First-principles data

GFN1-xTB (tight binding) predicts that diamond-cubic Ge (Fd-3m) has a K0 of 69 GPa. Experimentally, it has a bulk modulus of 77.8 GPa (diamond, single crystal, from stiffness constants).

PET-OMAD-S (machine-learned potential) gives Hg2TeSe (P-4m2) a K0 of 45 GPa.

PBEsol predicts that Zn3CdSn2O8 (Pm) has a K0 of 145 GPa.

PET-OMAD-S (machine-learned potential) gives CSi2 (Cm) a K0 of 143 GPa.

PET-MAD-S 1.6 (machine-learned potential) gives TiTaRu2 (P4/mmm) a K0 of 161 GPa.

r²SCAN predicts that La4HfZr3O14 (R-3m) has a K0 of 171 GPa.

PBEsol predicts that MoGeSi (I4mm) has a K0 of 198 GPa.

PET-OMat-S (machine-learned potential) predicts that BaCuCoAs2 (I-4m2) has a K0 of 58 GPa.

r2SCAN+rVV10 predicts that Hg3Zn3TeS2Se3 (P31m) has a K0 of 59 GPa.

SevenNet-0+D3(BJ) (machine-learned potential) predicts that Sc3Al2N5 (C2/m) has a K0 of 271 GPa.

PET-OMat-S (machine-learned potential) gives Pb6C4SnGe (C2) a K0 of 56 GPa.

MACE-MPA-0 (machine-learned potential) gives MgInAlO4 (R3m) a K0 of 154 GPa.

PET-OMat-S (machine-learned potential) gives 3C-silicon carbide (F-43m) a K0 of 211 GPa. Experiment gives SiC (F-43m) a bulk modulus of 221 GPa (zinc-blende (B3, 3C), powder, 300 K, in situ synchrotron XRD).

PBEsol predicts that ScInGa2O6 (P-3m1) has a K0 of 193 GPa.

PBEsol gives CsKY2Cd2N4 (I-42m) a K0 of 43 GPa.

revPBE+D3(BJ) gives Rb2ClI (P4/mmm) a K0 of 16 GPa.

SevenNet-l3i5 (machine-learned potential) predicts that TiSnGe4O12 (C2) has a K0 of 80 GPa.

MACE-MPA-0 (machine-learned potential) gives HfZrN2 (P4/mmm) a K0 of 267 GPa.

PBEsol gives Nb5CN4 (I4/m) a K0 of 326 GPa.

PET-MAD-S 1.6 (machine-learned potential) gives TaV2B6 (R-3m) a K0 of 241 GPa.

rigid-ion Morse (force field) gives Mg2TiSiO6 (R3) a K0 of 211 GPa.

PET-OMat-S (machine-learned potential) gives HfZr2WO8 (P-4m2) a K0 of 186 GPa.

PET-OMat-S+D3(BJ) (machine-learned potential) predicts that HfPt2SSe5 (Cm) has a K0 of 43 GPa.

SevenNet-l3i5 (machine-learned potential) predicts that HfZr2Ti2N5 (R3m) has a K0 of 256 GPa.

PBEsol predicts that Cd6S5Te (P3m1) has a K0 of 57 GPa.

r2SCAN+D3(BJ) predicts that WMoSSe3 (Pmn21) has a K0 of 54 GPa.

SevenNet-l3i5 (machine-learned potential) gives Si3Ge9N16 (P1) a K0 of 171 GPa.

PET-OMat-S (machine-learned potential) gives NiCuSe2S2 (P2/m) a K0 of 79 GPa.

PBEsol predicts that ScCoSn (Fmmm) has a K0 of 111 GPa.

r²SCAN predicts that beta-Sn3N4 (P63/m) has a K0 of 126 GPa. In experiments on Sn3N4 (Fd-3m), the bulk modulus is 158 GPa (powder, high-pressure X-ray diffraction in argon).

EAM (force field) gives Pt3Au2Ag (Amm2) a K0 of 207 GPa.

PET-OMat-S (machine-learned potential) predicts that HgZn7Te8 (Pm) has a K0 of 40 GPa.